DFT results

- niobium chromium arsenide (NbCr2As12) (space group C2/c, #15): PBE V/N 19.1 Å³ per atom
- indium aluminum gallium selenide (InAl2GaSe6), two-dimensional crystal, biaxial strain ε∥ = +3.6%: optB88-vdW reciprocal of the direction-averaged inverse hole effective mass 0.632 mₑ
- lead cadmium sulfide (PbCdS2) (space group R-3m, #166): PBEsol+D3(BJ) V/N 21.7 Å³ per atom
- W2Co2CS (space group Pmn21), +2% uniaxial strain along [010]: SevenNet-0 (machine-learned potential) V/N 11.6 Å³ per atom
- indium sodium oxide (InNaO) (space group P4/mmm, #123), +0.5% biaxial strain parallel to (001): PBE density of states within about 0.2 eV of the Fermi energy 0.219 states/eV per atom, energy difference ΔE with respect to the unstrained lattice 0.199 meV atom⁻¹, average in-plane stress (tensile positive) 0.391 GPa
- ZrSiC2 (space group R3m, #160), under uniaxial strain of +2.25% in the [0001] direction: PBEsol (remark: doubtful) total (electronic + ionic) dielectric constant 21.5
- Cu3PSe4 (space group Pmn21), +1% biaxial strain in the (100) plane: HSEsol theoretical bandgap 1.03 eV; vs experiment: unstrained Cu3PSe4 (Pmn21): band gap = 1.35 eV (optical band gap)
- B1 LaN: PBE+D4 bulk modulus B 127 GPa; vs experiment: bulk modulus = 135 GPa (rocksalt (B1), powder, 300 K, high-pressure XRD)
- intermetallic Na2InAl (space group F-43m, #216): r2SCAN theoretical bandgap 0.00 eV
- In4PAsSb2 (space group R3m), -1.5% biaxial strain in the (0001) plane: PET-MAD-S 1.6 (machine-learned potential) V/N 30.2 Å³ per atom
- WTiCP (space group R3m, #160), +3.6% biaxial strain parallel to (10-10): r2SCAN V/N 13.3 Å³ per atom
- iron indium titanium oxide (FeIn2TiO6) (space group P-6m2, #187): PET-OMat-S (machine-learned potential) wavenumber of the lowest-lying optical phonon at the Brillouin zone centre (negative if imaginary) 72.81 cm^-1